DFT results

hybrid DFT (HSE06) predicts that wurtzite cadmium sulfide has a theoretical smallest direct gap of 2.274 eV. As measured, it has a band gap of 2.42 eV (wurtzite, at Γ).
r²SCANh gives GeSi5 (I-4m2, tetragonal) ((110) biaxial strain, ε = -1.5%) a theoretical smallest direct gap of 1.063 eV.
DFT (PBE) gives Si2COS (Cc) a theoretical smallest direct gap of 2.801 eV.
DFT (PBEsol) predicts that CdP2O6 (C2/c) (on the lattice of ZnP2O6) has a theoretical smallest direct gap of 4.653 eV.
PBE0@PBE predicts that HfSn2GeO8 (Pmmm) (-0.8% biaxial strain in the (100) plane) has a theoretical smallest direct gap of 3.836 eV.
GFN1-xTB (tight binding) gives WMoS3Se (P3m1, trigonal) ((0001) biaxial strain, ε = -1%) a theoretical smallest direct gap of 1.067 eV.
hybrid DFT (HSE06) gives InGaZnO4 (IGZO) (R3m, rhombohedral) ((0001) biaxial strain, ε = +2.4%) a theoretical smallest direct gap of 2.924 eV. In experiments on unstrained InGaZnO4 (R-3m), the band gap is 3.27 eV (powder, optical gap).
PBE0@PBE gives CdZnTe2 (P3m1) (+0.75% uniaxial strain along [11-20]) a theoretical smallest direct gap of 2.248 eV.
DFT-LDA predicts that GeSiN2O (Cm, monoclinic) (under uniaxial strain of +2% in the [010] direction) has a theoretical smallest direct gap of 3.242 eV.
rev-vdW-DF2 gives GeBi2Sb2Te7 (P-3m1, trigonal) (+1% (0001) biaxial strain, out-of-plane dimension fixed) a theoretical smallest direct gap of 0.245 eV.
HSEsol predicts that Ge2ZrTiO6 (Pmm2, orthorhombic) has a theoretical smallest direct gap of 3.124 eV.
GW (G0W0 from PBE) predicts that Pb2SSe (Pmm2) has a theoretical smallest direct gap of 0.910 eV. Experimentally, PbS0.5Se0.5 (alloy, Fm-3m) has a band gap of 0.33 eV (300 K).